Computed values

formula & space group & case & functional & remark & result & measured \\
\hline
Mg3Pd3As4 & P-43m & uniaxial strain ∥ [111]: +1.6% & PBEsol & - & density of states within about 0.2 eV of the Fermi level 0.536 states/eV per atom; energy relative to the unstrained cell 0.954 meV/atom; uniaxial stress, positive in tension 0.910 GPa & - \\
indium monotelluride & Fm-3m & at 1 GPa & PET-OMat-S (machine-learned potential) & - & volume 30.5 Å³ per atom & InTe (Fm-3m) at ambient pressure: volume = 29.22 Å³/atom (diffraction) \\
B2NSb & R3m & - & PBEsol & doubtful: it includes the strain energy of another functional's geometry & energy of formation 0.59 eV per atom & - \\
CaAl2HfO6 & Imm2 & - & PBE & - & computed band gap 4.18 eV & - \\
IrPt & R-3m & +3% biaxial strain parallel to (10-10), zero out-of-plane strain & r2SCAN & - & mean distance to the nearest neighbour 2.788 Å; shortest distance from Ir to its first shell of neighbours 2.788 Å; longest distance from Ir to its first shell of neighbours 2.850 Å & - \\
Pt6InBi & P4/mmm & uniaxial strain ∥ [001]: -0.75% & PBE & - & volume 17.3 Å³ per atom & - \\
scandium niobate & Cmmm & - & PBE & - & hole mass (harmonic mean over directions) 2.172 m_e & - \\
Mo2Ag2Cu & I4mm & [100], [001] shear strain component = +6.75% & SevenNet-l3i5 (machine-learned potential) & - & energy relative to the unstrained cell 18.83 meV/atom; shear stress 5.789 GPa & - \\
ZrGeSi2O8 & C2/m & +2.4% biaxial strain parallel to (001), zero out-of-plane strain & PET-OMAD-S (machine-learned potential) & - & energy relative to the unstrained cell 19.10 meV/atom; mean in-plane stress, positive in tension 12.88 GPa & - \\
TaNbSe5 & Pmm2 & - & MACE-MPA-0 (machine-learned potential) & without LO-TO splitting & top optical phonon 218 cm⁻¹ & - \\
Li2Lu & Fd-3m & - & SevenNet-l3i5 (machine-learned potential) & - & volume 22.2 Å³ per atom & - \\
Ga3AlO6 & Cm & at 5 GPa & PBE & - & volume 10.3 Å³ per atom & - \\
Ti4MoAl3 & Cm & -3% (100) biaxial strain & PET-OMAD-S (machine-learned potential) & - & energy relative to the unstrained cell 19.99 meV/atom; mean in-plane stress, positive in tension -6.819 GPa & - \\
ZnIn & Pmma & - & PBEsol & - & computed band gap 0.00 eV & - \\
Pb2MoWO8 & I-4 & uniaxial strain ∥ [110]: -3% & HSE06@PBE & - & computed smallest direct gap 4.050 eV & - \\
1T-hafnium diselenide & - & - & optB88-vdW & without LO-TO splitting & top optical phonon 214 cm⁻¹ & - \\